tetragonal hafnium manganese phosphide HfMn₃P₂ (I4mm)
functional: PBEsol+DMFT
largest screened d-shell local moment in the paramagnetic phase: 3.074 μ_B
max. instantaneous d moment: 3.338 μ_B

tetragonal niobium platinum silicide NbPtSi₂ (P4/nmm), in the unit cell of NbNiSi₂
functional: PBEsol+DMFT
largest screened d-shell local moment in the paramagnetic phase: 0.089 μ_B
max. instantaneous d moment: 1.702 μ_B
mass enhancement factor: 1.060

antifluorite lithium oxide, under biaxial strain of +2.4% in the (110) plane
functional: LDA
V/N: 8.1 Å^3/atom
observed: unstrained Li2O (Fm-3m): volume 8.23 Å³/atom (diffraction)

Sr2IrRuFe2Sn4 (C222)
functional: GGA-PBEsol
total magnetic moment per atom: 0.38 μB per atom

Sc3In2GaN6 (P3m1)
functional: GGA-PBEsol
reciprocal of the direction-averaged inverse hole effective mass: 0.688 m₀
arithmetic mean of the Voigt and Reuss shear moduli: 49.02 GPa
polycrystalline Young's modulus (Hill): 132.1 GPa
elastic modulus C11: 231.4 GPa
elastic modulus C12: 124.4 GPa

SnGe9Si2 (P3m1)
functional: GGA-PBEsol
remark: metallic, and in good metals electrons carry most of the heat; the lattice part leaves out scattering by electrons, so may be too high
lowest Γ-point phonon frequency excluding acoustic modes (imaginary reported as negative): 34.47 cm^-1
direction-averaged lattice contribution to the thermal conductivity at room temperature: 21.41 W/mK
lattice thermal conductivity perpendicular to the c axis at room temperature: 26.31 W/mK
mean κ_lat of the monoisotopic crystal at room temperature: 23.66 W/mK

cubic intermetallic LaAuCu₄ (F-43m)
functional: WC
electronic density of states near the Fermi level (within about 0.2 eV): 0.458 states/eV per atom

tetragonal silver gold tin antimonide Ag₂Au₂SnSb (P4mm)
functional: HSE
remark: without LO-TO splitting
highest optical phonon frequency at Γ: 143 cm^-1

monoclinic H₄SnP₂F₂ (C2/m)
functional: HSE06+D3(BJ)
calculated smallest valence-to-conduction band gap at the same k-point: 2.380 eV

rhombohedral intermetallic Au₂Ag₃ (R-3m)
functional: LDA
calculated E_gap: 0.00 eV

tetragonal intermetallic PdCuIn₂ (P4/mmm)
functional: vdW-DF-cx
electronic density of states near the Fermi level (within about 0.2 eV): 0.286 states/eV per atom
average vF: 9.602 10⁵ m/s

RbNaMgCl4 (I4mm)
functional: r²SCAN
mass density: 2.429 g cm⁻³
average distance from each atom to its closest neighbor: 2.633 Å
unit cell dimension a: 4.941 Å
c: 15.38 Å
mean bond length between the Na site and its 9 nearest neighbours: 3.324 Å

orthorhombic indium aluminum phosphide InAl₃P₄ (Pmm2)
functional: GGA-PBEsol
lowest Γ-point phonon frequency excluding acoustic modes (imaginary reported as negative): 78.54 cm^-1
direction-averaged lattice contribution to the thermal conductivity at room temperature: 26.57 W/mK
mean κ_lat of the monoisotopic crystal at room temperature: 26.61 W/mK

orthorhombic intermetallic Ta₃NbAu₆ (Amm2)
functional: PET-OMAD-S (machine-learned potential)
V/N: 17.0 Å^3/atom

monoclinic Ca₂Cs₄Te₃S (Cm)
functional: HSE
V/N: 47.7 Å^3/atom

ScCuS2 (R3m)
functional: r²SCAN
static dielectric constant κ: 17.4

cubic intermetallic CuPtAgAl (F-43m)
functional: GGA-PBEsol
remark: without LO-TO splitting
highest optical phonon frequency at Γ: 236 cm^-1

hexagonal scandium gold oxide ScAuO₂ (P6₃/mmc), under biaxial strain of -0.5% in the (0001) plane
functional: GGA-PBEsol
reciprocal of the direction-averaged inverse hole effective mass: 0.589 m₀
strain energy: 0.534 meV per atom
⟨σ∥⟩ (tension positive): -1.091 GPa

tetragonal potassium cadmium indium selenide KCd₂InSe₄ (I-42m)
functional: GGA-PBEsol
remark: doubtful: it relaxed to a cell whose proportions differ from the given one's by over 8%
V/N: 30.7 Å^3/atom

Pb3CdSe4 (R-3m)
functional: SOGGA11
V/N: 27.1 Å^3/atom

tetragonal intermetallic Ti₂W (I4/mmm)
functional: PBEsol+DMFT
largest screened d-shell local moment in the paramagnetic phase: 0.195 μ_B
max. instantaneous d moment: 1.631 μ_B
mass enhancement factor: 1.154

Rb2PdSe2 (Immm), on the lattice of Cs2PdSe2
functional: r²SCAN+D3(BJ)
⟨ε∞⟩: 5.531
mean long-wavelength refractive index: 2.352

Al6C3TeS2 (C2)
functional: vdW-DF2
remark: doubtful: the gap is so narrow that the bands may be inverted
electron band mass: 0.26 m₀

orthorhombic SnS₂ (tin disulfide) (Pnnm)
functional: r²SCAN
remark: without LO-TO splitting
highest optical phonon frequency at Γ: 453 cm^-1
observed: SnS2 (P-3m1): highest zone-centre phonon 339 cm⁻¹ (single crystal, room-temperature far-infrared reflectivity)

WTi2SiC4 (P3m1)
functional: r²SCAN
lowest Γ-point phonon frequency excluding acoustic modes (imaginary reported as negative): 94.85 cm^-1

tetragonal intermetallic Zr₂TiAu (P4/mmm), under biaxial strain of +0.8% in the (100) plane
functional: r²SCAN
remark: without LO-TO splitting
highest optical phonon frequency at Γ: 233 cm^-1

CdHgZn3Se5 (Imm2)
functional: SCAN
calculated E_gap: 0.80 eV

monoclinic Mg₂Sb₂SeS₃I₂ (Cm)
functional: vdW-DF
formation energy per atom: -0.96 eV atom⁻¹

Sr2Ca2Mg2AsP3 (Cm)
functional: GGA-PBEsol
remark: without LO-TO splitting
highest optical phonon frequency at Γ: 345 cm^-1

TlBiO4 (Cmmm)
functional: r²SCAN+rVV10
remark: doubtful: the cells may differ in a second way, such as a distortion that only some of them made, so their differences needn't come from the stated change
formation energy per atom: -0.88 eV atom⁻¹

trigonal In₄Al₂PBi₅ (P3m1), in the unit cell of In₄Al₂PSb₅
functional: r²SCAN
remark: without LO-TO splitting
highest optical phonon frequency at Γ: 326 cm^-1

monoclinic In₅Br₃I₂ (C2/m)
functional: GGA-PBEsol
remark: doubtful
⟨ε∞⟩: 7.726
mean long-wavelength refractive index: 2.780